DFT results

We ran rVV10 on the (100) surface of UAsS (P4/nmm) (9.5 Å film) (remark: doubtful: the cell isn't fully relaxed) and found that its calculated band gap is 0.00 eV. Measurements on bulk UAsS (P4/nmm) find a band gap of 0 eV (a metal, no gap).
When Ca2MgV2O8 (R-3m) is calculated with HSE06, the calculated band gap is 5.03 eV.
When a (1 0 0) slab of Co4Ni5 (I4/mmm, No. 139) (11.0 Å slab) is calculated with HSE06, the calculated band gap is 0.00 eV.
We ran HSE06 on a (1 0 0) slab of W4Mn (I4/m, No. 87) (3.4 Å slab) and found that its calculated band gap is 0.00 eV.
When a (0 1 0) slab of In3GaNAs3 (Cm, No. 8) (4.0 Å slab) is calculated with HSE06, the calculated band gap is 2.44 eV.
We ran r2SCAN on the (11-20) surface of Mg2LaAs2 (P-3m1) (10.9 Å film) and found that its calculated band gap is 0.00 eV.
We ran HSE06 on the (100) surface of YPd2Si (Pnma) (10.9 Å film) and found that its calculated band gap is 0.00 eV.
When a (1 1 0) slab of AgInSn (F-43m, No. 216) (7.0 Å slab) is calculated with GAM, the calculated band gap is 0.00 eV.
We ran HSEsol on Zr4Ir3Co (Pm, No. 6) and found that its calculated band gap is 0.00 eV.
We ran M06-2X on Se8Te3O (C2, No. 5) and found that its calculated band gap is 3.32 eV.
We ran HSE06 on a (0 1 0) slab of alpha-OsP4 (14.0 Å slab) and found that its calculated band gap is 1.10 eV. In the lab, bulk OsP4 (r, CdP4 type, P21/c) shows a band gap of 0.4 eV (powder, 300 to 500 K, thermal gap, twice the resistivity activation energy, resistivity vs temperature).
When a (0 1 0) slab of ScBi3Se6 (P21/m, No. 11) (6.0 Å slab) is calculated with r2SCAN, the calculated band gap is 1.14 eV.
We ran r2SCAN on a (0 0 1) slab of Pt8In (I4/mmm, No. 139) (5.9 Å slab) and found that its calculated band gap is 0.00 eV.
We ran HSE06 on a (1 1 0) slab of Sc2RhPd (P4/mmm, No. 123) (9.0 Å slab) and found that its calculated band gap is 0.00 eV.
When the (100) surface of AuSbS2 (P-1) (10.7 Å film) is calculated with HSE12, the calculated band gap is 2.42 eV.
We ran PBEsol on SrMgZnAuGa2 (C2/m, No. 12) and found that its calculated band gap is 0.00 eV.
When TmHg (Pm-3m, No. 221) is calculated with HSE06, the calculated band gap is 0.00 eV.
When CdAs2 (P21/c, No. 14) is calculated with HSE12s, the calculated band gap is 0.62 eV. Experimentally, CdAs2 (I4122) has a band gap of 1.0 eV (approximate value, crystalline).
We ran HSE06 on a film with its surfaces parallel to the (100) planes of Sc2Zn2Sn (film thickness ~10 Å, plane indexed on the ordered lattice, Lu replacing the outermost Sc atoms) and found that its calculated band gap is 0.00 eV.
When ordered Mg0.5Zn0.5S (P3m1, No. 156) is calculated with mTASK, the calculated band gap is 4.50 eV.
We ran EV93 on a (0 1 0) slab of Rh3Zn2Al (Cmmm, No. 65) (18.9 Å slab) and found that its calculated band gap is 0.00 eV.
When LaZrTe3 (C2/m, No. 12) is calculated with PBEsol, the calculated band gap is 0.00 eV.
We ran HSE06 on Au4Cu (I4/mmm, No. 139) and found that its calculated band gap is 0.00 eV.
When ordered InP0.4Sb0.6 (Imm2, No. 44) is calculated with LDA, the calculated band gap is 0.00 eV.
We ran r2SCAN+SOC on a (1 1 0) slab of MgHf2Zr (P4mm, No. 99) (10.9 Å slab) and found that its calculated band gap is 0.00 eV.
When YClBr2 (C2/m, No. 12) is calculated with optPBE-vdW, the calculated band gap is 3.83 eV.
We ran PBEsol on Sc2VFeO6 (P21/c, No. 14) (remark: doubtful) and found that its calculated band gap is 0.00 eV.
When the (11-20) surface of Ni3Cu (R-3m) (6.2 Å film) is calculated with BEEF-vdW, the calculated band gap is 0.00 eV.
We ran HISS on PdSi2 (Pnnm, No. 58) and found that its calculated band gap is 0.00 eV.
We ran mTASK on Al5PSb4 (I-4) and found that its calculated band gap is 2.26 eV.
We ran vdW-DF-C09 on a (10-10) slab of Ti3TaSn2 (P-3m1, No. 164) (16.1 Å slab) and found that its calculated band gap is 0.00 eV.
We ran HSE06 on ZrAgIn2 (P4/mmm, No. 123) and found that its calculated band gap is 0.00 eV.